{"formula": "cubic lead fluoride", "xc": "GW (G0W0@PBE)", "calculated Eg [eV]": 6.13, "expt.": "band gap 5.0 eV (CaF2 type, approximate)"}
{"formula": "fluorite-type cobalt disilicide", "case": "+0.5% biaxial strain parallel to (001)", "xc": "revPBE", "calculated Eg [eV]": 0.00}
{"formula": "Ti3Al5", "sg": "Pmmm, No. 47", "case": "-1% [100] uniaxial strain", "xc": "DFT (LDA)", "calculated Eg [eV]": 0.00}
{"formula": "SrNiSnH", "sg": "P4/nmm, No. 129", "case": "+2.4% equibiaxial strain in (100), other strain components zero", "xc": "vdW-DF2", "calculated Eg [eV]": 0.00}
{"formula": "orthorhombic perovskite lanthanum scandate", "xc": "HSEsol", "calculated Eg [eV]": 5.84, "expt.": "band gap 6.0 eV (onset of optical conductivity)"}
{"formula": "Pb2Cd3S4Se", "sg": "Imm2", "xc": "DFT-r2SCAN", "calculated Eg [eV]": 1.20}
{"formula": "BaFe2TiO6", "sg": "R3, No. 146", "xc": "DFT-HSE06", "calculated Eg [eV]": 3.06}
{"formula": "Ba2TiSnO6", "sg": "P4/mmm", "xc": "DFT-PBE", "calculated Eg [eV]": 2.07}
{"formula": "KSrZrNbO6", "sg": "F-43m, No. 216", "xc": "PBE0@PBE", "calculated Eg [eV]": 4.96}
{"formula": "InGa6AlN8", "sg": "Pm", "case": "-0.5% biaxial strain in the (010) plane", "xc": "HSE06@PBE", "calculated Eg [eV]": 2.80}
{"formula": "Fe6CoPt", "sg": "P4/mmm, No. 123", "case": "-3% [110] uniaxial strain", "xc": "DFT-r2SCAN", "calculated Eg [eV]": 0.00}
{"formula": "BaSrTi2O6 (BST50)", "sg": "Fm-3m, No. 225", "xc": "PBEsol+U", "calculated Eg [eV]": 2.18, "expt.": "Ba0.5Sr0.5TiO3 (alloy, Pm-3m): optical gap 3.2 eV (film, spin-coated at 8000 rpm on Si, annealed at 850 C, Tauc plot from reflectance)"}
{"formula": "SnSi2", "sg": "Imm2, No. 44", "xc": "GW (G0W0@PBE)", "calculated Eg [eV]": 0.73}
{"formula": "InGaAl2AsSb3", "sg": "Pm, No. 6", "case": "-2% [010] uniaxial strain", "xc": "DFT-PBEsol", "calculated Eg [eV]": 0.00}
{"formula": "Mg4As2O9", "sg": "P-3c1, No. 165", "xc": "HSE06+D3(BJ)", "calculated Eg [eV]": 4.90}
{"formula": "Li2TaNbO6", "sg": "R3, No. 146", "case": "+0.75% biaxial strain parallel to (10-10)", "xc": "DFT-PBEsol", "calculated Eg [eV]": 4.08}
{"formula": "ordered Si0.5Ge0.5", "sg": "Imm2, No. 44", "case": "+2% equibiaxial strain in (001), other strain components zero", "xc": "DFT-PBEsol", "calculated Eg [eV]": 0.00, "expt.": "Si0.5Ge0.5 (alloy, amorphous): optical gap 1.45 eV (film, hydrogenated a-Si,Ge:H, about 50 at.% Ge, glow discharge, Tauc plot)"}
{"formula": "zinc-blende AlAs", "sg": "F-43m", "case": "at 4 GPa", "xc": "DFT-PBEsol", "calculated Eg [eV]": 1.25, "expt.": "AlAs (zincblende, F-43m) at ambient pressure: band gap 2.15 eV (298 K)"}
{"formula": "Zr2CN", "sg": "P4mm, No. 99", "xc": "DFT-PBE", "calculated Eg [eV]": 0.00}
{"formula": "CaMgFeH6", "sg": "F-43m", "xc": "GW (G0W0@PBE)", "calculated Eg [eV]": 2.66}
{"formula": "CaPbTe2", "sg": "P4/mmm, No. 123", "case": "+1.6% biaxial strain parallel to (001)", "xc": "PBE0@PBE", "calculated Eg [eV]": 2.06}
{"formula": "KNaH2S2", "sg": "Pm, No. 6", "case": "-1% biaxial strain parallel to (001)", "xc": "DFT-PBE", "calculated Eg [eV]": 2.89}
{"formula": "ordered Hf0.5Zr0.5O2", "sg": "Pc, No. 7", "xc": "rVV10", "calculated Eg [eV]": 3.90}
{"formula": "Pt2Pd3Ge2Si3", "sg": "P3m1, No. 156", "case": "under 10 GPa pressure", "xc": "DFT-r2SCAN", "calculated Eg [eV]": 0.00}